| Crystal | Space group | System | Theory | Remark | Result | experiment |
|---|---|---|---|---|---|---|
| BaTiO3 | Amm2 | - | MACE-MPA-0+D3(BJ) (machine-learned potential) | - | volume 13.1 Å³/atom | volume 12.85 Å³/atom (diffraction) |
| Au2BiSn | P-6m2 | - | GGA-PBEsol | doubtful | mean Fermi velocity 7.976 10⁵ m/s | - |
| SnTe4W | P-6m2 | - | r²SCAN | - | density of states within about 0.2 eV of the Fermi level 0.345 states/eV per atom | - |
| TaNbMo2 | Pmmm | +4.5% shear strain between [010] and [001] | GGA-PBE | - | density of states within about 0.2 eV of the Fermi level 0.642 states/eV per atom; mean Fermi velocity 6.857 10⁵ m/s; energy relative to the unstrained cell 11.07 meV/atom; shear stress 4.798 GPa | - |
| Al4PtTi3 | Pm | on the lattice of Ti3PtSi4 | LDA | - | density of states within about 0.2 eV of the Fermi level 0.558 states/eV per atom | - |
| BiIO2Sr | Cmcm | - | SevenNet-0 (machine-learned potential) | - | volume 24.1 Å³/atom | volume 22.80 Å³/atom (diffraction) |
| Ce3Ga | Pm-3m | - | GGA-PBEsol | - | energy of formation -0.22 eV/atom | - |
| Sc2O3 (scandium oxide) | P-3m1 | - | GGA-PBE | - | mean electron mass 0.95 m_e | - |